DFT results

crystal & space group & case & lab value & theory & remark & result \\
\hline
3R-CuInO2 & - & Ru substitutional on Cu (RuCu), substituted fraction x = 1/7 & - & r²SCAN & doubtful: the run may have ended in a false, metastable or unconverged electronic or spin state & net spin moment of the cell 3.074 μB; largest spin moment on one atom 1.753 μB \\
W8Ru6CoNi & Cmmm & - & - & r²SCAN & - & mean distance from Ni to its 12 nearest neighbours 2.718 Å \\
TaW5Mo2 & Pbam & neutral missing W atom (VW) (site 1 of 3), 32-atom simulation cell & - & PBEsol & - & density of states within about 0.4 eV of the Fermi level 0.557 states/eV per atom \\
WTiC2 & Pmm2 & - & - & HSE12s & - & density of states within about 0.4 eV of the Fermi level 0.487 states/eV per atom \\
Sc2Zn3In3 & Pmmm & Lu substitutional on Sc (LuSc), substituted fraction x = 1/8 & - & HISS & - & density of states within about 0.4 eV of the Fermi level 0.363 states/eV per atom \\
Pd5BiSe & P4/mmm & Ge substitutional on Bi (GeBi), substituted fraction x = 1/4 & - & PET-OMAD-S (machine-learned potential) & doubtful: it relaxed to a cell whose proportions differ from the given one's by over 8% & substitution energy -0.33 eV \\
WFe5Al4 & P4/mmm & - & - & HSE06 & - & theoretical band gap 0.00 eV \\
YPd5Al2 (100) surface & I4/mmm & film 4.1 angstroms in thickness & - & BEEF-vdW & doubtful & density of states within about 0.2 eV of the Fermi level 0.586 states/eV per atom \\
CaNiCuSi2 & I-4m2 & neutral Ni vacancy, 25-atom cell & - & HSE06 & - & density of states within about 0.4 eV of the Fermi level 0.367 states/eV per atom \\
AgP2VS6 & - & Zn substitutional on P (Zn_P) in a sheet, substituted fraction x = 1/4 & - & HSE06 & not the ground state & substitution energy 2.16 eV \\
MgSn4Se5 & C2/m & - & - & HSE06 & - & density of states within about 0.4 eV of the Fermi level 0.039 states/eV per atom \\
Mg2IrAl3 & P6_3/mmc & neutral Ir on the Al site (IrAl), 36-atom simulation cell & - & OFR2 & - & density of states within about 0.4 eV of the Fermi level 0.398 states/eV per atom \\
Cs2SnBr4I2 & I4/mmm & - & Cs2SnBr4I2 (alloy, Fm-3m): optical gap 1.63 eV (film, UV-vis-NIR absorption edge) & PBEsol & - & theoretical smallest direct gap 0.602 eV \\
ordered PbS0.5Se0.375Te0.125 & P-1 & neutral Se on the S site (SeS) (site 2 of 2), 32-atom host supercell, chemical potentials taken from the elemental phases & - & HSE06 & - & formation energy -0.06 eV \\
InCu3Ga4O8 & Pmm2 & neutral missing Cu atom (VCu) (site 2 of 3), 32-atom host supercell, chemical potentials taken from the elemental phases & - & PET-OMAD-S (machine-learned potential) & - & formation energy 0.28 eV \\
PuCl3 & P63/m & - & - & r²SCAN+SOC & doubtful & density of states within about 0.4 eV of the Fermi level 0.698 states/eV per atom \\